DFT results

| compound | symmetry | case | observed | functional | remark | highest Γ-point phonon frequency [cm^-1] |
|---|---|---|---|---|---|---|
| NaH | Fm-3m | +1% biaxial strain in the (001) plane, other dimensions held | unstrained NaH (Fm-3m): highest zone-centre phonon = 500.3 cm⁻¹ (powder, zone-centre TO phonon) | DFT-PBEsol | without LO-TO splitting | 525 |
| beta-Si3N4 | P63/m | - | highest zone-centre phonon = 1045 cm⁻¹ (beta, ceramic, 300 K, micro-Raman) | non-SCC DFTB (tight binding) | without LO-TO splitting | 1150 |
| BaSrZr2O6 | Pmm2 | - | - | SevenNet-l3i5 (machine-learned potential) | without LO-TO splitting | 720 |
| Ge9Si | I-4m2 | - | - | PET-OMat-S (machine-learned potential) | without LO-TO splitting | 376 |
| open-framework Si (Si24) | Cmcm | -1.5% biaxial strain in the (001) plane | unstrained Si (diamond cubic, Fd-3m): highest zone-centre phonon = 520 cm⁻¹ (single crystal, micro-Raman) | SCC-DFTB (tight binding) | without LO-TO splitting | 536 |
| wurtzite beryllia | - | under biaxial strain of +2.4% in the (10-10) plane | unstrained BeO (bromellite, P63mc): highest zone-centre phonon = 1097 cm⁻¹ (Raman) | MACE-MPA-0 (machine-learned potential) | without LO-TO splitting | 841 |
| tetragonal zirconium silicon sulfide | P4/nmm | under biaxial strain of -1.2% in the (001) plane | unstrained ZrSiS (tetragonal PbFCl-type, P4/nmm): highest zone-centre phonon = 347 cm⁻¹ (single crystal, 300 K, Raman spectroscopy) | DFT-PBE | without LO-TO splitting | 361 |
| cubic Pt2ZnSn | F-43m | P = 12 GPa | - | PET-OMAD-S (machine-learned potential) | without LO-TO splitting | 189 |
| tetragonal MgCd4S5 | I-4 | - | - | PET-MAD-S 1.6 (machine-learned potential) | without LO-TO splitting | 340 |
| SnGeSi4 | P3m1 | +0.75% uniaxial strain along [1-100] | - | DFT-PBE | without LO-TO splitting | 457 |
| AlGa5Se6 | - | sheet, -1.5% biaxial strain in its plane | - | DFT-PBE | without LO-TO splitting | 386 |
| monoclinic AlNbO4 | C2/m | -3% biaxial strain in the (001) plane | - | DFT-PBE | without LO-TO splitting | 915 |
| rhombohedral AlPN2 | R3m | - | - | DFT-PBEsol | without LO-TO splitting | 766 |
| MgSnZn2O4 | P3m1 | - | - | DFT-PBE | without LO-TO splitting | 528 |
| WV5N6 | C2/m | - | - | MACE-MPA-0 (machine-learned potential) | without LO-TO splitting | 453 |
| boron nitride | - | atomically thin sheet, under an in-plane biaxial strain of +1.6% | - | Tersoff (force field) | without LO-TO splitting | 1567 |
| monoclinic GaAl2P2As | Cm | - | - | GFN1-xTB (tight binding) | without LO-TO splitting | 404 |
| orthorhombic Nb2CN | Pmm2 | - | - | SevenNet-l3i5 (machine-learned potential) | without LO-TO splitting | 596 |
| monoclinic Ta3VO10 | Pm | (100) in-plane biaxial strain of +1.5%, no out-of-plane cell relaxation | - | PET-MAD-S 1.6 (machine-learned potential) | without LO-TO splitting | 946 |
| Co4GeSi3 | R3 | at 8 GPa | - | GFN1-xTB (tight binding) | without LO-TO splitting | 450 |
| rhombohedral Sn2Ge5C | R3m | - | - | GFN1-xTB (tight binding) | without LO-TO splitting | 592 |
| hexagonal ThCd2 | P6/mmm | - | - | MACE-MPA-0 (machine-learned potential) | without LO-TO splitting | 132 |
| Janus SnSSe | P3m1 | at 0.5 GPa | - | PBE+D3(BJ) | without LO-TO splitting | 307 |
| B4NPAs2 | P-42m | - | - | GFN1-xTB (tight binding) | without LO-TO splitting | 815 |
| hexagonal gallium(III) phosphide | P63/mmc | - | GaP (F-43m): highest zone-centre phonon = 364.8 cm⁻¹ (far-infrared ellipsometry) | r²SCAN+rVV10 | without LO-TO splitting | 457 |
| cubic diamond (carbon) | - | (110) in-plane biaxial strain of +3%, no out-of-plane cell relaxation | unstrained C (diamond, Fd-3m): highest zone-centre phonon = 1332 cm⁻¹ (single crystal, Raman) | PBEsol+D3(BJ) | without LO-TO splitting | 1285 |
| Ru4GeSi3 | R3 | - | - | MACE-MPA-0 (machine-learned potential) | without LO-TO splitting | 416 |
| monoclinic In3Pb2 | C2/m | - | - | MACE-MPA-0 (machine-learned potential) | doubtful; without LO-TO splitting | 82 |
| MgTaNbO6 | P-421m | -2.4% uniaxial strain along [001], other dimensions held | - | DFT-PBEsol | without LO-TO splitting | 884 |
| orthorhombic ScPb2NbO6 | Pmm2 | - | - | DFT-PBEsol | without LO-TO splitting | 732 |
| hexagonal RbLiO | P63/mmc | - | - | MACE-MPA-0 (machine-learned potential) | without LO-TO splitting | 458 |
| hexagonal MoRu | P-6m2 | under biaxial strain of -1.2% in the (0001) plane | - | DFT-PBEsol | without LO-TO splitting | 162 |